Simulation summary

Formula	Symmetry	Case	experimental value	Functional	Result
cubic perovskite CaTiO$_3$	-	-	CaTiO3 (orthorhombic perovskite, Pnma): bulk modulus = 181 GPa (300 K, high-pressure XRD equation of state)	MACE-MPA-0 (machine-learned potential)	incompressibility 180 GPa
Ba1 Hf2 O6 Sr1	P4/mmm	+3% (110) biaxial strain, out-of-plane dimension fixed	-	GGA-PBEsol	mean nearest-neighbour (NN) spacing 2.264 angstrom; shortest Ba nearest-neighbour distance 2.917 angstrom; maximum first-shell Ba–neighbour separation r$_{max}$ 3.022 angstrom